Simulation summary

Calculations on the Sc₅Sb₄S(100) surface [I4/mmm, tetragonal] (film thickness 8.1 Å) with r²SCAN+D3(BJ)-ATM yield an electronic density of states near the Fermi level (within about 0.2 eV) of 0.413 states/eV per atom.
Calculations on the TiGeO₄(110) surface [C2/m, monoclinic] (film thickness 3.5 Å) with HISS yield a theoretical band gap of 5.61 eV.
Calculations on a neutral In interstitial in Ca5In [P4/mmm] (24-atom cell, Ca-rich) with DFT (PBEsol) yield an E_f of 1.25 eV.
With optB88-vdW, we obtain for a neutral Cu vacancy in Zr4CuP [P4/mcc] (24-atom cell, from the pure elements) (remark: doubtful: it includes the strain energy of another functional's geometry) an E_f of 1.43 eV.
Calculations on Hf₄RuRh₃ [I4/mmm, tetragonal] with PET-MAD-S 1.6 (machine-learned potential) yield a lowest q = 0 optical phonon frequency ν_opt (minus sign if imaginary) of 55.22 1/cm.
Calculations on the Hf₆In₂S(111) surface [Fm3̄m, cubic] (film thickness 10.5 Å) with DFT (PBEsol) yield a surface formation energy of 2.05 J m⁻².
With DFT (PBEsol), we obtain for the (100) surface of KGdTe4 [P4/nbm] (13.5 Å film) a magnetic moment per atom of 1.17 Bohr magnetons per atom.
With DFT (r2SCAN), we obtain for neutral antisite Al on the Co sublattice (AlCo) in ordered TiMnCoGa₀.₅Al₀.₅ [P4̄m2, tetragonal] (32 atoms/cell) (remark: doubtful) an average outward breathing displacement of the defect's nearest neighbours of 0.096 Å and a maximum atomic displacement in the host lattice of 0.127 Å.
Calculations on the Ru₄Ir₄Co(110) surface [I4/mmm, tetragonal] (film thickness 11.3 Å) with DFT (r2SCAN) yield a WF of 5.27 eV.
With DFT (PBEsol), we obtain for the neutral Zn self-interstitial (Znᵢ) in CdHg₄ZnS₆ [Cm, monoclinic] (36 atoms/cell) a maximum atomic displacement in the host lattice of 0.252 Å.
With TM, we obtain for the β-Co(111) surface (film thickness 14.0 Å) a WF of 5.18 eV. Experiment gives Co (fcc, Fm-3m) a work function of 5 eV.
With vdW-DF3-opt1, we obtain for the MnP-type IrSi(010) surface [Pnma, orthorhombic] (film thickness 9.7 Å) a WF of 5.05 eV. In the lab, IrSi (Pnma) shows a work function of 5.08 eV (photoemission in UHV).